DFT results

BaTiO3 (P-1)
functional: HSE06
V/N: 17.8 Å³/atom
experiment: BaTiO3 (R3m): volume 12.84 Å³/atom (diffraction)

Mg3B2N4 (Ccce)
functional: r2SCAN
V/N: 14.4 Å³/atom

Mg6AsPN2 (Pmn21)
functional: r2SCAN+rVV10
V/N: 14.6 Å³/atom

Sr4Zn3Al3Si17 (R3c)
functional: r2SCAN
V/N: 21.1 Å³/atom

CsCuHfSe3 (Cmcm)
functional: HSE06
V/N: 26.9 Å³/atom

HfO2 (P42/nmc)
functional: PBE0
V/N: 11.1 Å³/atom
experiment: HfO2 (P21/c): volume 11.53 Å³/atom (diffraction)

Ni23OsO24 (P-3m1)
functional: r2SCAN+U
V/N: 9.2 Å³/atom

CaCu6O8 (C2/m)
functional: r2SCAN+U+rVV10
V/N: 11.2 Å³/atom

VRu2Ir (Cmcm)
functional: r2SCAN
V/N: 13.6 Å³/atom

LiGdGeSiN4 (I-4)
functional: HSE06
V/N: 11.5 Å³/atom

Ag8CrV7F48 (C2/m)
functional: r2SCAN
V/N: 14.4 Å³/atom

Ra7Ti8O24 (Pm-3m)
functional: r2SCAN+rVV10
V/N: 13.3 Å³/atom

Au5Al12Si (C2/m)
functional: r2SCAN
V/N: 18.0 Å³/atom

GdScO2 (R-3m)
functional: r2SCAN
V/N: 17.4 Å³/atom

Zr27C26 (Fm-3m)
functional: r2SCAN
V/N: 13.3 Å³/atom

TiB (Immm)
functional: r2SCAN
V/N: 10.9 Å³/atom
experiment: TiB (Pnma): volume 10.67 Å³/atom (diffraction)

BaTaO2N (Cmc2_1)
functional: r2SCAN+rVV10
V/N: 14.3 Å³/atom

CaBiZnO2(AsO4) (P2_1/c)
functional: r2SCAN
V/N: 14.3 Å³/atom

MgS2Br4 (P2_12_12)
functional: r2SCAN+rVV10
V/N: 30.8 Å³/atom

Ti2NbAu2B4 (C2/m)
functional: r2SCAN
V/N: 11.8 Å³/atom

Hf3VC4 (C2/m)
functional: r2SCAN
V/N: 11.6 Å³/atom

Zr20Cd7Ga5N12 (P3m1)
functional: r2SCAN
V/N: 16.2 Å³/atom

BeInAl2AsSe4 (P1)
functional: r2SCAN+rVV10
V/N: 23.6 Å³/atom

ordered Ge0.4Si0.6 (P4_12_12)
functional: r2SCAN+rVV10
V/N: 21.3 Å³/atom